{"formula": "ilmenite-type calcium stannate", "case": "(0001) in-plane biaxial strain of -2%", "xc": "PBEsol", "volume [Å^3/atom]": 13.0, "experiment": "unstrained CaSnO3 (R-3): volume 13.29 Å³/atom (diffraction)"}
{"formula": "Cd4SSeTe2", "sg": "P3m1", "xc": "r2SCAN", "volume [Å^3/atom]": 31.0}